Calculated properties

MACE-MPA-0 (machine-learned potential) gives hexagonal manganese(II) telluride (MnTe) [P6_3/mmc] a volume of 23.9 Å³/atom. Experimentally, it has a volume of 25.25 Å³/atom (diffraction).